Simulation summary

DFT-PBE predicts that NbN [Fm-3m] (at 12 GPa) (remark: without LO-TO splitting) has a highest Γ-point phonon frequency of 421 cm^-1.
DFT-r2SCAN predicts that RbFeCl₃ [P6₃/mmc] (ε_biax = +2% in the (0001) plane) has a cell parameter a of 7.256 angstrom, a unit-cell parameter c of 5.840 angstrom, a density ρ of 3.089 g/cc, a mean NN distance of 2.710 angstrom, a distance from chlorine to the closest atom in its first coordination shell of 2.480 angstrom and a first-shell Cl bond distance (max.) of 2.480 angstrom. When unstrained RbFeCl3 (P63/mmc) is measured, a = 6.99, c = 5.95 Å (4.2 K, neutron powder diffraction).
DFT-r2SCAN predicts that an atomically thin sheet of PtZrTiS₆ (in-plane strain: +3%, biaxial) has a mh* (harmonic average over directions) of 0.512 m_e, a ΔE vs. the undeformed cell of 15.52 meV per atom and a mean in-plane 2D stress (positive = tensile) of 2.321 N/m.
WC predicts that PbGeSi₄ [Imm2] has a calculated bandgap of 0.00 eV.